Simulation summary

1. Sc3BN4 (space group P3m1): r²SCAN cell volume per atom 12.6 Å3/atom
2. Al₂PAs (space group R3m), at a pressure of 3 GPa: r²SCAN cell volume per atom 21.0 Å3/atom
3. SnGeSb₄Te₈ (space group Cm): PET-MAD-S 1.6 (machine-learned potential) cell volume per atom 34.2 Å3/atom
4. Ba₂CaWS₆ (space group I4/m), (001) in-plane biaxial strain of -1%: GGA-PBE cell volume per atom 25.1 Å3/atom
5. AlN, (112̄0) in-plane biaxial strain of +2.4%: PBE+D3(BJ) cell volume per atom 10.8 Å3/atom [measured: unstrained AlN (P63mc): volume = 10.43 Å³/atom (diffraction)]
6. hcp Ni, +0.8% strain applied along the [11̄00] axis: MACE-MPA-0 (machine-learned potential) cell volume per atom 10.9 Å3/atom [measured: unstrained Ni (Fm-3m): volume = 10.94 Å³/atom (diffraction)]
7. In₃GaS₆ (space group R3), (0001) in-plane biaxial strain of -3%: GGA-PBEsol cell volume per atom 20.2 Å3/atom
8. Pd₄Se (space group P4̄2₁c), (001) in-plane biaxial strain of +1%: r²SCAN cell volume per atom 16.0 Å3/atom
9. CoW₂Ge₃Si₃ (space group I4mm): r²SCAN cell volume per atom 13.7 Å3/atom
10. Sc₂In₂GaN₅ (space group R3m), (0001) in-plane biaxial strain of +0.75%: PET-OMat-S+D3(BJ) (machine-learned potential) cell volume per atom 11.6 Å3/atom
11. La₃TaO₇ (space group Cmmm), (001) in-plane biaxial strain of -0.5%: MACE-MPA-0 (machine-learned potential) cell volume per atom 15.4 Å3/atom
12. Ag3PS4 (space group Pmn21), +1.2% biaxial strain in the (001) plane: GGA-PBEsol cell volume per atom 20.8 Å3/atom [measured: unstrained Ag3PS4 (Pmn21): volume = 21.32 Å³/atom (diffraction)]
13. antifluorite Mg2Sn (space group Fm-3m): GGA-PBEsol cell volume per atom 25.4 Å3/atom [measured: volume = 25.73 Å³/atom (diffraction)]
14. BiTaO₄ (space group Cmmm): PET-OMAD-S (machine-learned potential) cell volume per atom 14.1 Å3/atom [measured: BiTaO4 (Pnna): volume = 13.72 Å³/atom (diffraction)]
15. Ba₄PdO₆ (space group R3̄c), (101̄0) in-plane biaxial strain of +0.8%: LAK cell volume per atom 18.3 Å3/atom
16. CuGeO₂ (space group P4/nmm): rev-vdW-DF2 cell volume per atom 13.4 Å3/atom
17. HfSnS₄ (space group P2/m): optB88-vdW cell volume per atom 23.1 Å3/atom
18. SnGe₂SiO₈ (space group P1̄), (001) in-plane biaxial strain of +1%: rigid-ion Morse (force field) cell volume per atom 9.8 Å3/atom
19. TaZn₂ (space group Cmmm), +0.8% strain applied along the [001] axis: PET-OMat-S (machine-learned potential) cell volume per atom 15.7 Å3/atom
20. HfZrTaN₃ (space group P3m1), at a pressure of 5 GPa: GGA-PBE cell volume per atom 11.3 Å3/atom
21. Hf₂ZrNbO₈ (space group P4̄m2), +0.75% strain applied along the [110] axis: MACE-MPA-0 (machine-learned potential) cell volume per atom 11.3 Å3/atom
22. LuIn₃ (space group Pm3̄m): GGA-PBE cell volume per atom 24.6 Å3/atom [measured: volume = 23.59 Å³/atom (diffraction)]
23. AgCuBr₂ (space group P3m1), (0001) in-plane biaxial strain of +1.5%: GGA-PBE cell volume per atom 27.4 Å3/atom
24. Fe₄Pd₇Cu₁₇ (space group P4/mmm): GGA-PBE cell volume per atom 12.9 Å3/atom
25. PbAs₂S₄ (space group Pnma), at a pressure of 4 GPa: PET-OMat-S (machine-learned potential) cell volume per atom 21.1 Å3/atom [measured: PbAs2S4 (Pnma) at ambient pressure: volume = 23.16 Å³/atom (diffraction)]
26. GaAlAsP₃ (space group P3m1): GGA-PBEsol cell volume per atom 20.7 Å3/atom
27. Co₄GeSi₃ (space group R3): GFN1-xTB (tight binding) cell volume per atom 11.6 Å3/atom
28. tetragonal zircon BiVO4 (space group I41/amd), -1.2% uniaxial strain along [110]: GGA-PBE cell volume per atom 14.7 Å3/atom [measured: unstrained BiVO4 (I41/amd): volume = 14.63 Å³/atom (diffraction)]
29. FeSi-type RuSi (space group P2₁3): SevenNet-0 (machine-learned potential) cell volume per atom 13.0 Å3/atom
30. MgZnTe₂ (space group Amm2): rev-vdW-DF2 cell volume per atom 27.9 Å3/atom
31. ZrS (space group P4/nmm): MACE-MPA-0 (machine-learned potential) cell volume per atom 18.1 Å3/atom [measured: volume = 19.88 Å³/atom (diffraction)]
32. NiSi₂ (space group I4/mcm): r²SCAN cell volume per atom 12.2 Å3/atom [measured: NiSi2 (Fm-3m): volume = 13.17 Å³/atom (diffraction)]